r2SCAN meta-GGA run on Ce4O4S3 [Pbam] finished: cell volume per atom = 18.2 Å3/atom; vs experimental value: volume = 17.91 Å³/atom (diffraction)
r²SCAN+U+rVV10 run on K2AgCu2Cl6 [C2/m] finished: cell volume per atom = 24.8 Å3/atom
r²SCAN+rVV10 run on PrPmIn2Te4 [P2/m] finished: cell volume per atom = 34.9 Å3/atom
r²SCAN+rVV10 run on CeSn2I8 [C2/m] finished: cell volume per atom = 43.3 Å3/atom
r²SCAN+rVV10 run on MgAl2Te2Se2 [C2] finished: cell volume per atom = 28.7 Å3/atom
r2SCAN meta-GGA run on Ba2Pd6GeSb [C2/m] finished: cell volume per atom = 23.0 Å3/atom
r2SCAN meta-GGA run on Hf2RuPd [P4/mmm] finished: cell volume per atom = 17.5 Å3/atom
r2SCAN meta-GGA run on Ni2Pt [Immm] finished: cell volume per atom = 12.3 Å3/atom
r²SCAN+rVV10 run on InAlF6 [C2/m] finished: cell volume per atom = 11.8 Å3/atom
r2SCAN meta-GGA run on RhIr [R-3m] finished: cell volume per atom = 13.9 Å3/atom
r2SCAN meta-GGA run on Ca6Rh2Ag [Immm] finished: cell volume per atom = 27.8 Å3/atom
r2SCAN meta-GGA run on PdAu6 [R-3m] finished: cell volume per atom = 17.2 Å3/atom
r2SCAN meta-GGA run on CaY4S4 [C2/m] finished: cell volume per atom = 23.2 Å3/atom
r2SCAN meta-GGA run on CaCu3Al2 [Cmmm] finished: cell volume per atom = 16.1 Å3/atom
r²SCAN+rVV10 run on C12H12AgN3O3S [P-1] finished: cell volume per atom = 10.1 Å3/atom
r2SCAN meta-GGA run on Li2BaHfS4 [I-42m] finished: cell volume per atom = 24.1 Å3/atom
r²SCAN+rVV10 run on K2LiIrCl6 [P-3m1] finished: cell volume per atom = 23.8 Å3/atom
r²SCAN+rVV10 run on RbTl2ScBr6 [R-3] finished: cell volume per atom = 35.7 Å3/atom
r²SCAN+rVV10 run on CuHgSBr [Pmma] finished: cell volume per atom = 23.5 Å3/atom; vs experimental value: volume = 23.77 Å³/atom (diffraction)
r²SCAN+rVV10 run on Y2PI2 [P-3m1] finished: cell volume per atom = 30.5 Å3/atom
r²SCAN+rVV10 run on C11H12N2O2 [P2_1] finished: cell volume per atom = 8.8 Å3/atom
r²SCAN+rVV10 run on Cs2LiCmCl6 [Fm-3m] finished: cell volume per atom = 28.9 Å3/atom
r²SCAN+U+rVV10 run on KPbCoCl5 [C2/c] finished: cell volume per atom = 30.0 Å3/atom
r2SCAN meta-GGA run on ZrRuAl3 [Pm-3m] finished: cell volume per atom = 16.3 Å3/atom